Calculated properties

Compound, Space group, Case, experimental value, Functional, Calculated E_g [eV]
CdHg₅S₂Se₄, P1, +1% biaxial strain in the (001) plane, -, HSE, 0.21
GaSnSe3, P-31m, -, -, HISS, 0.77
Nb3Rh, Pm-3n, "+1.5% biaxial strain in the (001) plane, other dimensions held", "unstrained Nb3Rh (A15, Pm-3n): band gap = 0 eV (a metal, no gap)", HSE, 0.00
B1 quicklime, -, -0.8% uniaxial strain along [110], "unstrained CaO (NaCl type, Fm-3m): band gap = 7.0 eV (approximate value)", HSE, 5.29
calcium tungstate, I4₁/a, +0.75% shear strain between [001] and [110], -, SOGGA, 4.01
zircon-type scandium vanadate, -, -, "optical gap = 3.49 eV (77 K, lowest band of the luminescence excitation spectrum)", HSE, 4.25
ZrHfSe₂Te₂, P2/m, -, -, HSE06+D3(BJ), 0.00
1T-tin diselenide, P3̄m1, +2% uniaxial strain along [0001], unstrained SnSe2 (P-3m1): band gap = 1.0 eV, HSE06+D3(BJ), 1.32
gray tin (tin), -, +1.5% biaxial strain in the (001) plane, "unstrained Sn (α, Fd-3m): band gap = 0.0 eV (0 K)", PBEsol+D3(BJ), 0.00
Ca4PdPtAu2P4, Imm2, -, -, HSE, 0.00
Cu₃In₂AlO₆, C2/m, -, -, TPSSh, 1.60
ZrGeO4, Cmmm, +3% biaxial strain in the (001) plane, -, GAM, 1.35
In₂LuAlS₆, R3, -, -, GGA-PBEsol, 1.59
Cd₃In₂GaP₃Se₃, Cm, -, -, DD-r²SCANH, 1.63
KMgCuS₂, P2/c, -, -, DD-RSH-CAM, 4.89
AgPt2Si, C2/m, -, -, HSE, 0.00
SrCdO₂, R3̄m, -, -, r²SCAN, 2.24
CdHg3Zn4Se8, P3m1, -, -, r²SCAN, 0.22
TiGe, P6̄m2, -, -, HISS, 0.00
zinc silicon nitride, R3̄m, +2.4% uniaxial strain along [0001], -, WC, 2.21
NbNi2Al, P4/mmm, -, "NbNi2Al (Heusler, Fm-3m): band gap = 0 eV (a metal, no gap)", HSE, 0.00
Cs₂Li₂HfSe₄, C222, -, -, evGW0@r²SCAN, 4.51
cubic aluminum phosphide, -, +1% uniaxial strain along [110], "unstrained AlP (F-43m): band gap = 2.45 eV (300 K, indirect)", r²SCAN, 1.86
PbMgSSe, C2/m, -, -, GW (G0W0 from r²SCAN), 2.52
Ta₂W₂S₇Se, P3m1, -, -, r²SCAN+D3(BJ), 0.00
La₅ScIn₂N₂, I4/mmm, -, -, HSE, 0.00
HfV₃C₂N₂, P3m1, -, -, r²SCAN, 0.00
YScGaN₃, P3m1, +0.5% uniaxial strain along [1-100], -, GLLB-SC, 2.30
Ge4C, C2/m, -, -, HSE, 0.00
CuAsS, P3̄m1, -2.4% biaxial strain in the (10-10) plane, -, GGA-PBEsol, 0.00
wolframite-type magnesium tungstate, -, -0.8% biaxial strain in the (001) plane, "unstrained MgWO4 (wolframite, monoclinic, P2/c): band gap = 4.06 eV", HSE, 4.87
GaNbO4, C2/m, +0.75% biaxial strain in the (001) plane, -, DD-PBE0, 5.73